First-principles data

crystal; space group; system; theory; remark; highest phonon wavenumber at q = 0 (without LO–TO splitting) [1/cm]; observed
chalcopyrite ZnSnAs2; I-42d; -2.4% uniaxial strain along [001], other dimensions held; PBEsol; without LO-TO splitting; 248; -
tetragonal Hf2BaAs2; I4/mmm; -; HSE06; without LO-TO splitting; 215; -
cubic Cu4AuHf; F-43m; (001) plane strained biaxially by -1%; PET-OMat-S (machine-learned potential); without LO-TO splitting; 343; -
tetragonal Hg3CdTe4; I-42m; -; optPBE-vdW; without LO-TO splitting; 138; -
tetragonal CuAcOTe; P4/nmm; (001) plane strained biaxially by +2%; r2SCAN+D4; without LO-TO splitting; 391; -
trigonal Zr3Mo2Ti3C8; P3m1; -; PET-OMAD-S (machine-learned potential); without LO-TO splitting; 757; -
trigonal Ba3OS2; P-3m1; -; PBEsol; without LO-TO splitting; 294; -
trigonal Ga2PtRh3; P-3m1; lattice fixed to that of Rh3NiGa2; r2SCAN; without LO-TO splitting; 272; -
tetragonal BaSe2S; P-421m; -; HISS; without LO-TO splitting; 416; -
cubic Cs3SO4F; P-43m; -; PBEsol; without LO-TO splitting; 1057; -
hexagonal Ga3AlAg6Eu2; P-6m2; -; PBEsol; without LO-TO splitting; 290; -
YNiGe; P4/nmm; -; PBEsol; without LO-TO splitting; 230; -
trigonal GeSi10C; P3m1; -; PET-OMat-S (machine-learned potential); without LO-TO splitting; 720; -
tetragonal SrC2; I4/mmm; +2.4% biaxial strain in the (110) plane; PBEsol; without LO-TO splitting; 1847; unstrained SrC2 (I4/mmm): highest zone-centre phonon 1850 cm⁻¹ (powder)
orthorhombic Be4SO3; Amm2; -; PBEsol; without LO-TO splitting; 901; -
K2InI5; C2; -; r2SCAN+D4; without LO-TO splitting; 176; -